formula & space group & system & expt. & method & remark & net magnetization [Bohr magnetons per atom] \\
\hline
MnPSe3 & R-3 & at 4 GPa & - & rev-vdW-DF2 & - & 0.00 \\
Co$_{3}$PdB$_{2}$ & #42 & - & - & RPBE & - & 0.53 \\
NbWV2O8 & P2/m & +2% uniaxial strain along [100], other dimensions held & - & DFT-PBE & - & 0.34 \\
MnCoNi2 & Pmmm & -1% uniaxial strain along [001] & - & DFT-PBEsol & - & 0.00 \\
PrAlSn & I41md & +3% biaxial strain in the (001) plane & - & DFT-PBE & - & 0.81 \\
NaCrO2 & C2/m & +3% biaxial strain in the (001) plane, other dimensions held & - & mBJ & - & 0.00 \\
RuLaSr$_{2}$O$_{6}$ & R$\bar{3}$, no. 148 & +3% isotropic strain within the (11$\bar{2}$0) plane & - & DFT-PBEsol & - & 0.30 \\
NiPS3 & C2/m & +0.5% biaxial strain in the (001) plane & - & DFT (LDA) & - & 0.00 \\
tetragonal RuHfSn$_{2}$O$_{6}$ & P4/mmm, no. 123 & pressurized to 4 GPa & - & revPBE & - & 0.11 \\
vanadium monotelluride & #63 & - & - & WC & doubtful: it relaxed to a cell whose proportions differ from the given one's by over 8% & 0.00 \\
La$_{2}$FeAlO$_{6}$ & #123 & - & - & DFT (LDA) & doubtful & 0.25 \\
Mn2PCl & P4mm & on the lattice of Mn2AsCl & - & vdW-DF-cx & doubtful: it relaxed to a cell whose proportions differ from the given one's by over 8% & 0.00 \\
Ti$_{3}$VO$_{8}$ & #8 & biaxial ε$_{∥}$ = -2%, (001) plane & - & DFT-r2SCAN & - & 0.08 \\
PbMnCl$_{2}$I$_{2}$ & - & 2D slab, in-plane strain: +4.8%, biaxial & - & DFT-PBEsol & - & 0.83 \\
MnRuAs & P-62m & - & saturation moment per atom = 1.32 μB (powder, saturation magnetization) & revPBE & - & 1.33 \\
HfCoVSi$_{2}$ & #119 & - & - & DFT (LDA) & - & 0.31 \\
MoCo$_{2}$Al & #225 & uniaxial [001] strain of +3%, laterally clamped & - & DFT-PBE & - & 0.69 \\
CaMn$_{2}$Sb$_{2}$ & #164 & biaxial ε$_{∥}$ = -2.4%, (0001) plane & - & DFT-PBEsol & - & 0.00 \\
MoZrSe2Te2 & - & sheet & - & DFT-PBE & - & 0.05 \\
LaMnCuGe$_{2}$ & #119 & - & - & DFT-PBE & - & 0.72 \\
Mn$_{4}$InO$_{8}$ & #186 & - & - & PBE+U & - & 1.15 \\
MgFeO$_{2}$ & #123 & - & - & DFT (LDA) & - & 0.64 \\
FeZnO2 & P-6m2 & - & - & DFT (LDA) & not the ground state & 1.00 \\
KVH$_{3}$ & #221 & - & - & LDA (VWN) & - & 0.00 \\
TaMoSe$_{3}$Te & #156 & - & - & rev-vdW-DF2 & doubtful & 0.03 \\
Fe$_{7}$Pd & #65 & [100] axis strained uniaxially by +1% & - & DFT-PBE & - & 2.16 \\
GdYO$_{2}$ & #160 & - & - & r2SCAN+rVV10 & - & 1.97 \\
Sr$_{2}$CrCoO$_{6}$ & #123 & - & - & DFT-PBE & - & 0.37 \\
TaCo3 & Pm-3m & on the lattice of TaRu3 & - & DFT-PBE & - & 0.46 \\
RhCo & #156 & 12% unlike-species pairs, P3m1 ordering & - & WC & - & 0.88 \\
MoReTe$_{4}$ & #187 & - & - & DFT-PBEsol & - & 0.09 \\
FeV$_{3}$O$_{7}$ & #148 & - & - & DFT-r2SCAN & - & 0.09 \\